formula, space group, system, method, remark, result, experiment
AlPtW6, P-4m2, -, PET-OMat-S (machine-learned potential), -, shear modulus (VRH average) 101.5 GPa; E_VRH 269.4 GPa; elastic stiffness constant C11 480.4 GPa; elastic stiffness constant C12 155.0 GPa; elastic stiffness constant C13 148.4 GPa; elastic stiffness constant C33 478.6 GPa, -
Co2YKO6, P4/mmm, -, MACE-MPA-0 (machine-learned potential), -, shear modulus (VRH average) 58.08 GPa; E_VRH 153.4 GPa; elastic stiffness constant C11 195.3 GPa; elastic stiffness constant C12 79.10 GPa; elastic stiffness constant C13 125.8 GPa; elastic stiffness constant C33 283.7 GPa, -
MgCuF3, P2/m, -, PET-MAD-S 1.6 (machine-learned potential), -, shear modulus (VRH average) 25.81 GPa; E_VRH 67.44 GPa; VRH Poisson's ratio 0.306; longitudinal wave velocity of the polycrystalline aggregate 4.855 km s⁻¹; transverse sound velocity vt of the polycrystalline aggregate 2.565 km s⁻¹; Debye temperature ΘD from the average sound velocity 370.2 K, -
Zn2Cd2S3Se, P3m1, -, RPBE, -, shear modulus (VRH average) 17.98 GPa; E_VRH 48.14 GPa; elastic stiffness constant C11 73.79 GPa; elastic stiffness constant C12 35.31 GPa; elastic stiffness constant C13 33.46 GPa, -
ordered In0.5Al1.5O3, Cm, -, MACE-MPA-0+D3(BJ) (machine-learned potential), -, shear modulus (VRH average) 47.98 GPa; E_VRH 129.9 GPa, -
cubic SrZrO3, Pm-3m, -, LDA, -, shear modulus (VRH average) 100.4 GPa; E_VRH 253.1 GPa; elastic stiffness constant C11 367.7 GPa; elastic stiffness constant C12 80.37 GPa; elastic stiffness constant C44 78.69 GPa, "SrZrO3 (perovskite, Pnma): Young's modulus 169.5 GPa (ceramic, pressureless sintered, nanoindentation)"
Al3NPAs, P3m1, -, MACE-MPA-0 (machine-learned potential), -, shear modulus (VRH average) 33.65 GPa; E_VRH 90.41 GPa; elastic stiffness constant C11 127.5 GPa; elastic stiffness constant C12 68.98 GPa; elastic stiffness constant C13 69.17 GPa; elastic stiffness constant C33 219.7 GPa, -
AlGa2In2P5, C222, -, PET-OMat-S+D3(BJ) (machine-learned potential), -, shear modulus (VRH average) 39.20 GPa; E_VRH 100.2 GPa; ω_max(Γ) of the simulation cell 432.3 cm^-1; ΔE vs. Imm2 order 0.386 meV atom⁻¹; VRH Poisson's ratio 0.278; estimated Vickers hardness (empirical correlation) 5.920 GPa, -
Sn2Pb2S3Se, Cm, -, SevenNet-l3i5 (machine-learned potential), -, shear modulus (VRH average) 10.53 GPa; E_VRH 28.80 GPa; VRH Poisson's ratio 0.367; longitudinal wave velocity of the polycrystalline aggregate 2.801 km s⁻¹; transverse sound velocity vt of the polycrystalline aggregate 1.284 km s⁻¹; Debye temperature ΘD from the average sound velocity 143.8 K, -
rutile tin dioxide, -, -, rigid-ion Morse (force field), -, shear modulus (VRH average) 116.7 GPa; E_VRH 296.2 GPa, "shear modulus 101 GPa (single crystal, Voigt-Reuss-Hill average of ultrasonic elastic constants), Young's modulus 263 GPa (298 K)"
SnAgLi2, Fm-3m, -, PET-OMAD-S (machine-learned potential), -, shear modulus (VRH average) 18.83 GPa; E_VRH 49.68 GPa; elastic stiffness constant C11 50.63 GPa; elastic stiffness constant C12 43.31 GPa; elastic stiffness constant C44 46.69 GPa; VRH Poisson's ratio 0.319, -
SnSi5, Imm2, constrained to the GeSi5 lattice, GFN1-xTB (tight binding), -, shear modulus (VRH average) 38.59 GPa; E_VRH 102.9 GPa, -
HfSiC2, P63mc, -, SevenNet-0 (machine-learned potential), -, shear modulus (VRH average) 67.89 GPa; E_VRH 182.0 GPa; elastic stiffness constant C11 314.5 GPa; elastic stiffness constant C12 150.3 GPa; elastic stiffness constant C13 117.8 GPa; elastic stiffness constant C33 315.5 GPa, -
Gd2Mg3Ca3, R-3m, -, PET-OMat-S (machine-learned potential), -, shear modulus (VRH average) 12.02 GPa; E_VRH 31.32 GPa; elastic stiffness constant C11 49.87 GPa; elastic stiffness constant C12 20.82 GPa; elastic stiffness constant C13 10.28 GPa; elastic stiffness constant C33 55.76 GPa, -
AlSc3YN5, Cm, -, PET-OMAD-S (machine-learned potential), -, shear modulus (VRH average) 130.0 GPa; E_VRH 317.2 GPa; VRH Poisson's ratio 0.220; longitudinal wave velocity of the polycrystalline aggregate 8.762 km s⁻¹; transverse sound velocity vt of the polycrystalline aggregate 5.248 km s⁻¹; Debye temperature ΘD from the average sound velocity 770.6 K, -
TaHf6B7, C2/m, -, PET-OMat-S (machine-learned potential), -, shear modulus (VRH average) 79.35 GPa; E_VRH 205.8 GPa, -
BaSrPb2O6, P4/mmm, -, MACE-MPA-0 (machine-learned potential), -, shear modulus (VRH average) 52.43 GPa; E_VRH 135.0 GPa; elastic stiffness constant C11 206.6 GPa; elastic stiffness constant C12 55.86 GPa; elastic stiffness constant C13 54.31 GPa; elastic stiffness constant C33 209.1 GPa, -
Cu10LaSr, P6/mmm, -, SevenNet-0 (machine-learned potential), -, shear modulus (VRH average) 30.15 GPa; E_VRH 81.46 GPa; elastic stiffness constant C11 118.2 GPa; elastic stiffness constant C12 70.06 GPa; elastic stiffness constant C13 72.30 GPa; elastic stiffness constant C33 164.9 GPa, -
manganese nickel nitride, P4/mmm, -, PET-OMat-S (machine-learned potential), -, shear modulus (VRH average) 68.65 GPa; E_VRH 178.4 GPa; elastic stiffness constant C11 279.5 GPa; elastic stiffness constant C12 99.47 GPa; elastic stiffness constant C13 89.55 GPa; elastic stiffness constant C33 225.0 GPa, -
wurtzite gallium arsenide, P63mc, -, PET-OMAD-S (machine-learned potential), -, shear modulus (VRH average) 36.73 GPa; E_VRH 92.72 GPa; ΔE relative to the ZB phase 3.83 meV atom⁻¹, "GaAs (F-43m): shear modulus 46.6 GPa, Young's modulus 117 GPa"
YCeAg2Se4, C2/m, -, MACE-MPA-0 (machine-learned potential), -, shear modulus (VRH average) 16.19 GPa; E_VRH 43.79 GPa, -
In2CS, P3m1, -, PET-OMat-S (machine-learned potential), -, shear modulus (VRH average) 33.30 GPa; E_VRH 84.79 GPa; elastic stiffness constant C11 123.8 GPa; elastic stiffness constant C12 46.48 GPa; elastic stiffness constant C13 25.25 GPa; elastic stiffness constant C33 120.9 GPa, -
WZ indium arsenide, -, -, PBE, doubtful, shear modulus (VRH average) 23.71 GPa; E_VRH 61.15 GPa; elastic stiffness constant C11 82.48 GPa; elastic stiffness constant C12 36.64 GPa; elastic stiffness constant C13 25.13 GPa; elastic stiffness constant C33 97.42 GPa, "InAs (F-43m): shear modulus 30.5 GPa (isotropic average), Young's modulus 74 GPa"
Ti3HfGe4Si4, C2, -, PET-OMat-S (machine-learned potential), -, shear modulus (VRH average) 86.33 GPa; E_VRH 209.3 GPa; VRH Poisson's ratio 0.212; longitudinal wave velocity of the polycrystalline aggregate 6.082 km s⁻¹; transverse sound velocity vt of the polycrystalline aggregate 3.675 km s⁻¹; Debye temperature ΘD from the average sound velocity 483.1 K, -
ordered Mg0.5Cd0.5O, P3m1, -, AM05, -, shear modulus (VRH average) 29.21 GPa; E_VRH 80.18 GPa; elastic stiffness constant C11 138.6 GPa; elastic stiffness constant C12 82.76 GPa; elastic stiffness constant C13 84.22 GPa, -
ZnCdSSe, R3m, -, PET-OMAD-S (machine-learned potential), -, shear modulus (VRH average) 21.91 GPa; E_VRH 58.70 GPa; elastic stiffness constant C11 95.19 GPa; elastic stiffness constant C12 45.20 GPa; elastic stiffness constant C13 40.22 GPa; elastic stiffness constant C33 107.9 GPa, -
L12 Ni3Ti, Pm-3m, -, SevenNet-l3i5 (machine-learned potential), -, shear modulus (VRH average) 73.58 GPa; E_VRH 198.9 GPa; elastic stiffness constant C11 294.6 GPa; elastic stiffness constant C12 188.4 GPa; elastic stiffness constant C44 91.53 GPa; VRH Poisson's ratio 0.352, -
Ge3As4, P-43m, -, PBE, -, shear modulus (VRH average) 28.18 GPa; E_VRH 70.63 GPa; elastic stiffness constant C11 77.55 GPa; elastic stiffness constant C12 32.81 GPa; elastic stiffness constant C44 32.88 GPa, -
SrMgO2, P4/mmm, -, MACE-MPA-0 (machine-learned potential), -, shear modulus (VRH average) 70.18 GPa; E_VRH 171.2 GPa; elastic stiffness constant C11 188.8 GPa; elastic stiffness constant C12 54.54 GPa; elastic stiffness constant C13 55.47 GPa; elastic stiffness constant C33 209.6 GPa, -
GaCu3N, Pm-3m, -, PET-OMAD-S (machine-learned potential), -, shear modulus (VRH average) 26.93 GPa; E_VRH 75.52 GPa; elastic stiffness constant C11 185.1 GPa; elastic stiffness constant C12 100.3 GPa; elastic stiffness constant C44 19.69 GPa; VRH Poisson's ratio 0.402, -
ordered InSe0.5S0.5, P-6m2, -, SevenNet-l3i5+D3(BJ) (machine-learned potential), -, shear modulus (VRH average) 12.75 GPa; E_VRH 33.99 GPa; elastic stiffness constant C11 68.40 GPa; elastic stiffness constant C12 35.39 GPa; elastic stiffness constant C13 16.32 GPa; elastic stiffness constant C33 46.32 GPa, -
WMo2N3, P63/mmc, -, PET-MAD-S 1.6 (machine-learned potential), -, shear modulus (VRH average) 176.3 GPa; E_VRH 444.0 GPa; ΔE vs. P-6m2 order -3.740 meV atom⁻¹; VRH Poisson's ratio 0.260; longitudinal wave velocity of the polycrystalline aggregate 6.847 km s⁻¹; transverse sound velocity vt of the polycrystalline aggregate 3.902 km s⁻¹, -